formula; space group; system; functional; remark; result; experimental value
V5Ga3; Fmmm; neutral vacancy on the vanadium sublattice (v_{V}) (11-fold site), 32-atom cell; DFT (PBEsol); -; density of states within about 0.4 eV of the Fermi level 0.785 states/eV per atom; -
La2Pd4As3P; P-4m2; neutral Pd vacancy (site 3 of 3), 40-atom cell, from the pure elements; r2SCAN meta-GGA; -; formation energy 1.54 eV; -
Mg2CoBr6; P-31m; nanosheet, 2 layers; rev-vdW-DF2; -; magnetic moment 0.33 μB/atom; -
BeV2O6; C2; neutral O vacancy (site 1 of 3), 36-atom cell; DFT (PBEsol); doubtful: differences from other cells or methods may come from unequal k-meshes, smearings or other settings; largest spin moment on one atom 0.750 μB; -
Ti4AuC2Sb; P-6m2; (11-20) facet, 6.2 Å film; r2SCAN meta-GGA; -; density of states within about 0.2 eV of the Fermi level 0.659 states/eV per atom; -
Fe3Al2Si3; P-1; Hf-on-Fe substitution (Hf_{Fe}) (12-fold site), 1 in 12; HSE06 hybrid DFT; -; "calculated widest gap near the Fermi level 0.471 eV; calculated gap between filled and empty levels 0.471 eV"; undoped Fe3Al2Si3 (P-1): band gap = 0.18 eV (polycrystal, Arrhenius plot of resistivity)
Ba2NiB2O6; C2/m; -; HSE06 hybrid DFT; -; magnetic moment 0.18 μB/atom; -
TaV2Fe3; P4/mmm; (110) facet, 9.9 Å film; r2SCAN meta-GGA; -; density of states within about 0.2 eV of the Fermi level 0.689 states/eV per atom; -
Sc6Ru5Fe; C2/m; Ni-on-Ru substitution (Ni_{Ru}) (site 1 of 3), 1 in 10; LDA (VWN); -; "density of states within about 0.4 eV of the Fermi level 0.896 states/eV per atom; spin polarisation near the Fermi level -34.45 %; net spin moment of the cell 4.21 μB; largest spin moment on one atom 2.019 μB"; -
Ba2InO3Br; P4/nmm; (100) facet, 6.4 Å film; HSE06 hybrid DFT; -; calculated band gap 2.49 eV; -
LiTlZnSe2; C2/m; neutral Tl-on-Zn antisite, 30-atom cell, from the pure elements; r2SCAN+rVV10; -; formation energy 1.62 eV; -
Mg2GeO4; I41/amd; -; r2SCAN meta-GGA; -; "reflectance at 589 nm 8.029 %; refractive index at 589 nm 1.791; extinction coefficient at 589 nm 0.000; refractive index at 193 nm 1.997"; Mg2GeO4 (spinel, Fd-3m): refractive index = 1.768 (at 589 nm)
ScRhCoSi2; I-4m2; neutral Rh antisite on the Co site (Rh_{Co}), 25-atom cell, from the pure elements; optB88-vdW; doubtful: it includes the strain energy of another functional's geometry; formation energy -0.46 eV; -
La2Mo2O7; I41/amd; -; HSE06 hybrid DFT; -; largest spin moment on one atom 1.372 μB; -
Pd5Al3; Pbam; Sn-on-Al substitution (Sn_{Al}) (8-fold site), 1 in 12; DFT-LDA; doubtful: it includes the strain energy of another functional's geometry; substitution energy 1.59 eV; -
PtS2; P63mc; -; sX-LDA; -; calculated band gap 0.89 eV; PtS2 (P-3m1): band gap = 0.95 eV
rock-salt TaC; Fm-3m; -; vdW-DF3-opt1; -; density of states within about 0.4 eV of the Fermi level 0.319 states/eV per atom; -
LaZrNi4Ga2; P-6m2; Fe-on-Ni substitution (Fe_{Ni}) (10-fold site), 25% Fe; DFT (PBEsol); -; "density of states within about 0.4 eV of the Fermi level 0.888 states/eV per atom; spin polarisation near the Fermi level -25.52 %; net spin moment of the cell 0.983 μB; largest spin moment on one atom 1.037 μB"; -
Pt4Cu3AgBi8; P-3m1; -; optB88-vdW; doubtful: it includes the strain energy of another functional's geometry; formation energy 0.00 eV/atom; -
FePt2; I4/mmm; (110) facet, 9.6 Å film; DFT (PBEsol); -; "density of states within about 0.2 eV of the Fermi level 0.869 states/eV per atom; spin polarisation near the Fermi level -31.29 %; largest spin moment on one atom 3.189 μB"; -
BaMnP2Se8; P-3; (10-10) facet, 5.3 Å film; HSE06 hybrid DFT; doubtful; magnetic moment 0.33 μB/atom; -
InGa3P2As2; R3m; neutral Ga-on-P antisite (site 3 of 4), 48-atom cell, from the pure elements; MACE-MPA-0+D3(BJ) (machine-learned potential); -; formation energy 1.38 eV; -
Hf3Co4Ge4; Immm; neutral C at an interstitial site (C_{i}), 33-atom cell; r2SCAN meta-GGA; -; density of states within about 0.4 eV of the Fermi level 0.570 states/eV per atom; -
Ba3Zn3Ga; P-1; K-on-Ba substitution (K_{Ba}) (7-fold site), 1 in 12; optB88-vdW; -; density of states within about 0.4 eV of the Fermi level 0.807 states/eV per atom; -